crystal; space group; system; experimental value; functional; calculated energy band gap [eV]
ordered CdS₀.₇₅Se₀.₂₅; No. 25; +1.6% (001) biaxial strain, out-of-plane dimension fixed; -; GGA-PBEsol; 0.74
ilmenite-type LiTaO₃; No. 148; -; LiTaO3 (R3c): band gap 4.53 eV (powder, diffuse reflectance); GGA-PBEsol; 4.40
NaNO₃; No. 155; +4.5% [11̄00]/[0001] shear strain; -; HSE; 4.86
NiCu₃; No. 12; (001) plane strained biaxially by +2.25%; unstrained Cu0.75Ni0.25 (alloy, Fm-3m): band gap 0 eV (metallic, no gap); GGA-PBEsol; 0.00
Ge₂Si; No. 12; (001) plane strained biaxially by -0.5%; -; GW (G₀W₀@PBEsol); 0.87
HfTi5N6; P2/m; -; -; MS2; 0.00
PdNi₃SiGe₃; No. 6; -; -; vdW-DF-cx; 0.00
AlBN₂; No. 8; (100) plane strained biaxially by +0.8%; -; DFT-LDA; 2.65